PET-OMat-S (machine-learned potential) run on CuIn5 [I4/mcm] finished: Voigt–Reuss–Hill shear modulus = 8.82 GPa, E_VRH = 24.59 GPa, stiffness matrix element C11 = 53.17 GPa, stiffness matrix element C12 = 24.46 GPa, stiffness matrix element C13 = 34.92 GPa, stiffness matrix element C33 = 51.72 GPa
SCAN+rVV10 run on Ca2HgI4 [R-3m] finished: electron band mass = 0.83 m0
DFT-PBEsol run on trigonal Ti2Rh3Cu [P-3m1, #164] finished: formation energy per atom = -0.67 eV/atom
DFT (LDA) run on orthorhombic ordered GaAs0.125Sb0.875 [Amm2, #38], neutral antisite As on the Sb sublattice (site 1 of 4), calculated in a cell of 32 atoms finished: theoretical HOMO-LUMO energy gap ΔE_HL = 0.029 eV
DFT-r2SCAN run on orthorhombic BaZnOS [Pca21, #29], neutral Ba monovacancy, calculated in a cell of 32 atoms finished: theoretical widest band gap in the vicinity of the Fermi level = 1.782 eV; vs experiment: undoped BaZnOS (orthorhombic): band gap 3.9 eV
DFT-PBEsol run on (1 0 0) tetragonal InAu7Ge2 surface [I4/mmm, #139], 4.3-Å-thick slab finished: electronic DOS in a window of about ±0.2 eV centered on the Fermi energy = 0.291 states/eV per atom
DFT-HSE06 run on MgPd2Au5 [Pbam], neutral Pd vacancy, 32-atom cell finished: electronic DOS in a window of about ±0.4 eV centered on the Fermi energy = 0.233 states/eV per atom
HSE03 run on (1 0 0) tetragonal SrBe2PAs surface [I4mm, #107], 5.6-Å-thick slab (remark: doubtful: the cells may differ in a second way, such as a distortion that only some of them made, so their differences needn't come from the stated change) finished: electron affinity χ = 3.86 eV
DFT-PBEsol run on MgGeN2 [P21/c], (001) surface, 8.3 Å film finished: surface energy γ = 1.94 J/m²
DFT-r2SCAN run on Ag2CuSn [Pmmn], (100) surface, 4.6 Å film finished: surface energy γ = 0.76 J/m²
optB88-vdW run on monoclinic YSc3In3N7 [Cm, #8], neutral In monovacancy (site 1 of 3), 42-atom supercell, referenced to the pure elements (remark: doubtful: it includes the strain energy of another functional's geometry) finished: energy of formation = 4.61 eV
DFT-r2SCAN run on trigonal RbCrSe2 [P-3m1, #164], Cl replacing Se, 1 in every 18 substituted finished: cell parameter a = 3.859 Å, lattice constant c = 7.802 Å, doped-site bond distance d_avg, averaged over the 3 nearest neighbours = 2.799 Å, lattice volume change on a per-atom basis = 0.560 %
DFT-r2SCAN run on tetragonal TaIr3Si2 [P4/mmm, #123] finished: cell parameter a = 2.835 Å, lattice constant c = 10.37 Å, density = 16.21 g cm⁻³, mean nearest-neighbour (NN) spacing = 2.566 Å, average distance between Ir and its 13 nearest neighbours = 2.745 Å
DFT-r2SCAN run on monoclinic LiNb3O8 [Cm, #8], Na replacing Li, 1 in every 4 substituted finished: theoretical widest band gap in the vicinity of the Fermi level = 2.777 eV, theoretical HOMO-LUMO energy gap ΔE_HL = 2.777 eV; vs experiment: undoped LiNb3O8 (P21/c): band gap 3.89 eV (powder, optical absorption edge)
HISS run on (0 1 0) monoclinic Ca5ZnO6 surface [C2/m, #12], 10.0-Å-thick slab finished: theoretical band gap = 3.68 eV
vdW-DF-cx run on (0 0 1) orthorhombic CaLa2Zn surface [Immm, #71], 18.4-Å-thick slab (remark: doubtful: it includes the strain energy of another functional's geometry) finished: surface energy γ = 1.21 J/m²
DFT (LDA) run on orthorhombic Hg6ZnCd5Se4Te8 [Fmm2, #42] (remark: doubtful: it includes the strain energy of another functional's geometry) finished: mixing energy relative to Hg3Zn3Se2Te4 and Hg3Cd3Se2Te4 in the Pmm2 structure = -0.070 meV atom⁻¹
DFT-PBEsol run on tetragonal Fe5Pt4Pd [P4/mmm, #123] (remark: without LO-TO splitting) finished: top zone-centre optical mode = 268 cm^-1
r2SCAN+rVV10 run on orthorhombic Ba2Cu3O5 [Immm, #71] finished: cell volume per atom = 13.6 Å³ per atom
DFT-r2SCAN run on monoclinic BiBO3 [P21/c, #14], Hf replacing Bi, 1 in every 8 substituted (remark: doubtful: two programs disagree under PBEsol) finished: substitution energy E_sub = -4.96 eV
r2SCAN50 run on tetragonal Cu2CdSnTe4 [I-42m, #121], Fe replacing Cu, 12.5% Fe doping (remark: doubtful: the cells may be in different spin or electronic states, so their differences needn't come from the stated change) finished: theoretical widest band gap in the vicinity of the Fermi level = 2.299 eV, theoretical HOMO-LUMO energy gap ΔE_HL = 2.299 eV, net spin magnetization integrated over the cell = 3 μ_B, largest local magnetic moment (spin contribution) = 3.076 μ_B
DFT-PBEsol run on tetragonal SrPtAl6 [P4/mmm, #123], neutral antisite Pt on the Al sublattice (5-fold site), calculated in a cell of 32 atoms finished: electronic DOS in a window of about ±0.4 eV centered on the Fermi energy = 0.327 states/eV per atom
DFT-HSE06 run on Ru4CuAl5, slab model of the (110) surface, around 9 Å thick, {310} surface in the parent cubic setting, substitutional Ir on the outermost Ru sites finished: theoretical band gap = 0.00 eV
DFT-r2SCAN run on orthorhombic TaCo6Al5 [Cmmm, #65], neutral Al monovacancy (site 3 of 3), 36-atom supercell, referenced to the pure elements (remark: doubtful: it includes the strain energy of another functional's geometry) finished: energy of formation = 3.66 eV